Simulation summary

barium tantalum oxide BaTa2O6 in P-31m, #162
functional: r2SCAN
remark: without LO-TO splitting
ω_max(Γ): 774 cm-1

La4N2S2Se in C2/m, #12
functional: PET-OMat-S (machine-learned potential)
remark: without LO-TO splitting
ω_max(Γ): 540 cm-1

Ba2CoCu2O2S2 in I4/mmm, #139, P = 9 GPa
functional: PBEsol
remark: without LO-TO splitting
ω_max(Γ): 584 cm-1

L12 Pt3V, +3% [001] uniaxial strain
functional: CHGNet 0.3.0 (machine-learned potential)
remark: without LO-TO splitting
ω_max(Γ): 126 cm-1

anti-CdI2-type OTi2
functional: PBEsol
remark: without LO-TO splitting
ω_max(Γ): 506 cm-1

hexagonal B2V, [0001]–[1-100] shear strain: +1.5%
functional: LDA
remark: without LO-TO splitting
ω_max(Γ): 956 cm-1

Hg-Sn compound Hg7Sn in Fm-3m, #225
functional: r2SCAN
remark: without LO-TO splitting
ω_max(Γ): 80 cm-1

stannite-type Cu2GeS4Zn, -1% (001) biaxial strain
functional: HSE06
remark: without LO-TO splitting
ω_max(Γ): 393 cm-1

zinc molybdenum oxide ZnMoO4 in P2_1/c, #14
functional: PET-OMat-S (machine-learned potential)
remark: without LO-TO splitting
ω_max(Γ): 933 cm-1
experimental value: ZnMoO4 (P2/c): highest zone-centre phonon = 878 cm⁻¹ (powder, FT-Raman)

Ti-Mo-Cu-Ni compound Ti3MoCuNi in I4/mmm, #139
functional: r2SCAN
remark: without LO-TO splitting
ω_max(Γ): 291 cm-1

TiSi4C5 in I-4
functional: PET-OMAD-S (machine-learned potential)
remark: without LO-TO splitting
ω_max(Γ): 794 cm-1

PdCuS2 in Pmna
functional: PET-OMAD-S (machine-learned potential)
remark: without LO-TO splitting
ω_max(Γ): 391 cm-1

CsSrCO3F in P-6m2, -0.75% biaxial strain in the (11-20) plane
functional: r2SCAN
remark: without LO-TO splitting
ω_max(Γ): 1453 cm-1

Hf3Si2 in P4/mbm
functional: r2SCAN
remark: without LO-TO splitting
ω_max(Γ): 418 cm-1

Sr2ScSbO6 in C2/m
functional: PBEsol
remark: without LO-TO splitting
ω_max(Γ): 769 cm-1

AlAs2Ga2InN2 in Pm, #6, +1.5% (001) biaxial strain
functional: PET-OMat-S (machine-learned potential)
remark: without LO-TO splitting
ω_max(Γ): 533 cm-1